When Cs$_3$La$_2$Bi$_3$ (Pmmn) is calculated with r2SCAN+rVV10, the calculated band gap is 0.70 eV.
We ran r2SCAN+U on cubic BaNiO3 (Pm-3m, cubic) and found that its calculated band gap is 0.00 eV.
When 2H-LiNbSe2 (P63/mmc) is calculated with DFT-HSE06, the calculated band gap is 1.02 eV.
When CsAgPdF4 (I-4m2) is calculated with DFT-HSE06, the calculated band gap is 3.13 eV.
When GaTaF6 (Fm-3m) is calculated with PBE0, the calculated band gap is 6.46 eV.
We ran DFT-HSE06 on LuHfTaO$_6$ (Imm2) and found that its calculated band gap is 4.11 eV.
We ran DFT-HSE06 on CaLu2HfO6 (Pmn21) and found that its calculated band gap is 4.78 eV.
When BaNi$_{12}$B$_6$ (R$\bar{3}$m) is calculated with DFT-r2SCAN, the calculated band gap is 0.00 eV.
When Lu$_2$Cr$_3$O$_{12}$ (I$\bar{4}$) (nonmagnetic calculation) is calculated with r2SCAN+U, the calculated band gap is 2.80 eV.
We ran r2SCAN+U on CoFe$_4$GaO$_8$ (R3m) and found that its calculated band gap is 0.49 eV.
We ran r2SCAN+rVV10 on Cs$_2$Ni$_3$S$_4$ (Fddd) and found that its calculated band gap is 1.16 eV.
When Ba$_3$Np$_2$Hf$_2$O$_{13}$ (I4/mmm) is calculated with DFT-r2SCAN, the calculated band gap is 1.63 eV.
When D03 Fe3Ga (Fm-3m) is calculated with DFT-PBE, the calculated band gap is 0.00 eV.
We ran DFT-HSE06 on α-bismuth triborate (C2) and found that its calculated band gap is 5.27 eV. When it is measured, the band gap is 4.55 eV (single crystal).
When neodymium tetraboride (NdB$_4$) (P4/mbm) is calculated with DFT-PBE (remark: 4f levels left out), the calculated band gap is 0.00 eV.
We ran DFT-r2SCAN on Cs2CdPdBr6 (Fm-3m) and found that its calculated band gap is 0.00 eV.
When C$_2$S$_2$Cl$_4$ (P2$_1$/c) is calculated with r2SCAN+D4, the calculated band gap is 3.18 eV.
When LiCaAuC$_4$ (C2) is calculated with DD-r2SCANH with spin-orbit coupling, the calculated band gap is 4.19 eV.
We ran DFT-PBE on NiSiS (P2$_1$3) and found that its calculated band gap is 0.27 eV.
When Ca$_2$Fe$_3$NiAs$_4$ (Ibam) is calculated with DFT-r2SCAN, the calculated band gap is 0.00 eV.
When (N2)(S8)2(NS4Cl)(AsCl3) (P1) is calculated with r2SCAN+D4, the calculated band gap is 1.76 eV.
When ThMnSi$_3$ (I4mm) is calculated with DFT-r2SCAN, the calculated band gap is 0.00 eV.
When cubic CeCo2Zn (Fm-3m) is calculated with DFT-PBE, the calculated band gap is 0.00 eV.
When B3O4NH2 (C2) is calculated with DFT-HSE06, the calculated band gap is 9.15 eV.
When ZrVSe4 (P2/m) is calculated with DFT-r2SCAN, the calculated band gap is 0.00 eV.
When antimony sulfobromide (SbSBr) (Pnma) is calculated with optB86b-vdW, the calculated band gap is 1.65 eV. As measured, SbSBr (Pnma) has a band gap of 2.22 eV (SbSI type).
We ran r2SCAN+rVV10 on palladium trichloride (PdCl$_3$) (C2) and found that its calculated band gap is 0.35 eV.
We ran DFT-r2SCAN on MgCoNi (P3m1) and found that its calculated band gap is 0.00 eV.
When Cd$_3$C$_2$O$_5$(CO$_3$)$_2$ (C2) is calculated with DFT-HSE06, the calculated band gap is 4.84 eV.
We ran DFT-r2SCAN on NaMgBi (P$\bar{6}$2m) and found that its calculated band gap is 0.00 eV.
When Rb$_2$MgBr$_4$ (I4/mmm) is calculated with DFT-HSE06, the calculated band gap is 4.93 eV.
When potassium hexafluorostannate (K$_2$SnF$_6$) (P$\bar{3}$m1) is calculated with DFT-HSE06, the calculated band gap is 7.86 eV.